mercury(II) bromide, 2D slab by DFT-PBEsol -> computed smallest direct gap 2.151 eV
Mn-Co-Ni-Al compound MnCoNi4Al4 in #99, +3% biaxial strain in the (001) plane by DFT-PBE -> volume 12.3 Å³ per atom
cadmium carbodiimide in #166 by optB88-vdW (remark: without LO-TO splitting) -> highest zone-center phonon 1975 cm⁻¹
SnGe3O8 in P3m1 by DFT-PBE -> computed band gap 1.92 eV
HfNbGe2Si2 in #5 by MACE-MPA-0 (machine-learned potential) -> shear modulus (Hill average) 102.7 GPa, Young's modulus (Hill average) 256.0 GPa
ordered PbSe0.5Te0.5 in #123, +0.75% uniaxial strain along [110] by DFT-PBE (remark: doubtful: the gap is so narrow that the bands may be inverted) -> hole mass (harmonic mean over directions) 0.117 m_e
Sn2HfSiO8 in #3 by DFT-r2SCAN -> electron effective mass 0.34 electron masses
Fe-Pt-Ni compound Fe2PtNi in #139 by EAM (force field) (remark: without LO-TO splitting) -> highest zone-center phonon 269 cm⁻¹
ordered Sn0.5Ge0.5O in #129, +2% uniaxial strain along [110] by rev-vdW-DF2 -> volume 16.3 Å³ per atom
InGa3SeS3 in #156 by PBE+D3(BJ) -> elastic constant C13 10.57 GPa, elastic constant C33 39.06 GPa, elastic constant C44 9.49 GPa, Poisson's ratio (Hill average) 0.252
Al4TeSeS2 in #156 by r2SCAN+D3(BJ)+SOC -> electron effective mass 0.72 electron masses
Li2Pd in P6/mmm by PET-OMat-S (machine-learned potential) -> lowest optical phonon at the zone centre (negative if imaginary) -125.2 cm⁻¹
Cu2GaAlO4 in P-3m1, +3% biaxial strain in the (0001) plane by MACE-MPA-0 (machine-learned potential) -> volume 11.4 Å³ per atom
β-Si3N4 in P63/m by PW91 (remark: doubtful: it includes the strain energy of another functional's geometry) -> formation energy -1.14 eV per atom; vs lab value: formation enthalpy = -828 kJ/mol (powder, 298.15 K, fluorine combustion calorimetry)
ordered Ta0.5Nb0.5C in #187 by DFT-PBEsol -> density of states within about 0.2 eV of the Fermi level 0.462 states/eV per atom
HgFe2O4 in I41/amd by PBE+U -> formation energy -1.37 eV per atom